First-principles data

MnP-type NiGe was studied in r²SCAN, where its volume per atom equals 13.3 Å3/atom. In experiments on it, the volume is 13.40 Å³/atom (diffraction). ZrOsGa intermetallic [P-62m] was studied in BEEF-vdW, where its heat of formation equals -0.53 eV/atom. In2AlNSb2 [I-4m2] was studied in r²SCAN, where its crystallographic density Dx equals 5.553 g/cc, its average nearest-neighbor distance ⟨dNN⟩ equals 2.465 Å, its lattice constant a equals 4.180 Å, its c-axis length equals 17.60 Å and its average of the 4 shortest interatomic distances from the Sb site equals 2.701 Å. Within HSE06, BaGaAlSe4 [P4/nbm] is found to have a lattice constant a of 8.120 Å, a c-axis length of 6.240 Å, a crystallographic density Dx of 4.440 g/cc, an average nearest-neighbor distance ⟨dNN⟩ of 2.548 Å, a shortest Al nearest-neighbour distance of 2.398 Å and a longest center-to-vertex distance in the Al coordination polyhedron of 2.398 Å. Hf2TiGeO8 [C222] (at the lattice parameters of Hf2SnGeO8) was studied in PBEsol (remark: doubtful: two programs disagree under PBEsol), where its lowest zone-center optical phonon frequency (negative if imaginary) equals 45.24 cm^-1. Sn7SSe5Te [R3m] was studied in PBEsol, where its elastic stiffness coefficient c44 equals 50.36 GPa, its ν (Hill average) equals 0.261, its longitudinal sound velocity vl (polycrystalline) equals 3.940 km/s, its transverse elastic wave velocity in the polycrystal equals 2.240 km/s and its ΘD (elastic) equals 248.6 K. Within r²SCAN, BeZn4Se2Te3 [Cm] is found to have a hole effective mass (harmonic mean over directions) of 0.390 m_e. Within r2SCAN+rVV10, CrRh intermetallic [Pmma] is found to have a D(E) averaged from about 0.2 eV below to about 0.2 eV above EF of 0.991 states/eV per atom and a mean Fermi velocity ⟨vF⟩ of 3.613 10⁵ m/s. silver indium gallium fluoride (AgIn2GaF6) [P-3m1] was studied in PBEsol, where its elastic stiffness coefficient c33 equals 59.11 GPa, its elastic stiffness coefficient c44 equals 1.68 GPa and its ν (Hill average) equals 0.215. CaZnGa2Al [I-4m2] was studied in r2SCAN+SOC, where its volume per atom equals 19.1 Å3/atom. Within LMBJ, thallium indium fluoride (TlIn3F4) [I4mm] is found to have a computed band-gap energy of 1.38 eV. ScNi4Zn intermetallic [F-43m] was studied in r²SCAN, where its EPC constant λ equals 0.196 and its electronic MFP λe (T = 300 K) equals 8.351 nm. Within HSE06+D3(BJ), zinc cadmium aluminum chloride (ZnCdAl2Cl8) [P1] is found to have a computed direct band gap of 4.372 eV. Within PBEsol, copper nickel antimonide (CuNiSb) [F-43m] is found to have a lowest zone-center optical phonon frequency (negative if imaginary) of 149.0 cm^-1, an EPC constant λ of 0.336 and an electronic MFP λe (T = 300 K) of 10.66 nm. Within SevenNet-l3i5 (machine-learned potential), Ga4NP2Sb [P-4m2] is found to have a heat of formation of -0.13 eV/atom. silver fluoride (AgF) [P63/mmc] was studied in vdW-DF3-opt1, where its lowest zone-center optical phonon frequency (negative if imaginary) equals 53.50 cm^-1. PdGa2 intermetallic [I4/mcm] was studied in r2SCAN+SOC, where its D(E) averaged from about 0.2 eV below to about 0.2 eV above EF equals 0.353 states/eV per atom. Sc2TaPt3 intermetallic [Immm] was studied in HSE06, where its volume per atom equals 18.2 Å3/atom. Within HISS+SOC, barium magnesium zinc oxide (Ba6MgZnO8) [R32] is found to have a computed direct band gap of 4.120 eV. cubic VFeSb (uniaxially strained by +1% along [001]) was studied in r²SCAN, where its computed direct band gap equals 1.200 eV. CaB2HfO6 [R-3c] was studied in HISS+SOC, where its lowest zone-center optical phonon frequency (negative if imaginary) equals 52.25 cm^-1. La2NiZn [Amm2] was studied in r²SCAN, where its volume per atom equals 25.6 Å3/atom. LaGa3Al2 intermetallic [P-3m1] was studied in PBEsol, where its elastic stiffness coefficient c33 equals 122.5 GPa, its elastic stiffness coefficient c44 equals 49.62 GPa, its ρλ perpendicular to the c-axis equals 14.50 10⁻¹⁶ Ω m², its ν (Hill average) equals 0.268, its longitudinal sound velocity vl (polycrystalline) equals 4.721 km/s and its transverse elastic wave velocity in the polycrystal equals 2.657 km/s. Within AM05, nickel aluminum germanide (NiAlGe) [F-43m] is found to have a D(E) averaged from about 0.2 eV below to about 0.2 eV above EF of 0.339 states/eV per atom and a mean Fermi velocity ⟨vF⟩ of 8.997 10⁵ m/s.